Formula  Symmetry  System  Functional  V/N [Å3/atom]  lab value
wurtzite InAs  -  -  SCAN0  27.6  InAs (F-43m): volume = 27.79 Å³/atom (diffraction)
Ag3Ga  Pm-3m  -  PET-OMat-S (machine-learned potential)  17.5  -
TaLu$_3$N$_4$  Cmmm  -  DFT (PBEsol)  12.1  -
In$_3$Sc$_4$N$_7$  R3m  -3% axial strain in the [0001] direction  DFT (PBEsol)  11.5  -
Ag$_4$PdNiY$_6$  C2/m  -  MACE-MPA-0 (machine-learned potential)  23.2  -
GdVO4  P4/nbm  -  hybrid DFT (HSE06)  12.1  GdVO4 (I41/amd): volume = 13.86 Å³/atom (293 K, diffraction)
CeIrGa3  Fmm2  -  DFT (PBEsol)  18.6  -
InCdLaSr  F$\bar{4}$3m  -  DFT (r2SCAN)  31.8  -
CuAgCoBr4  I-4  -  DFT (r2SCAN)  27.7  -
LaPtSb  P3m1  -  rev-vdW-DF2  25.3  -
Zn$_2$MgO$_3$  I$\bar{4}$m2  -  MS1  12.0  -
Rh$_2$SnCu$_9$  Immm  -  DFT (r2SCAN)  12.7  -
Cd$_2$BaN$_2$  P$\bar{3}$m1  -  HISS+SOC  17.5  -
NiO  R-3m  -0.75% uniaxial strain along [11-20]  hybrid DFT (HSE06)  9.1  unstrained NiO (Fm-3m): volume = 9.08 Å³/atom (diffraction)
InAuNi$_2$  P4/mmm  -  optB88-vdW  14.8  -
NiPb$_2$F$_6$  P$\bar{3}$  -  rVV10  13.9  -